formula & space group & case & theory & result & experimental value \\
\hline
beta-HgS & F-43m & - & PBE+D3 & volume 25.2 Å³/atom & volume = 25.05 Å³/atom (diffraction) \\
InSe & - & freestanding sheet, uniaxially strained in-plane by +1.6%, normal to a shortest lattice vector, remaining dimensions unchanged & PBE & mean nearest-neighbor separation 2.689 Å; thickness t measured between outermost atomic centres 5.341 Å; min. Se–1NN distance 2.689 Å; maximum first-shell bond length around selenium 2.697 Å & - \\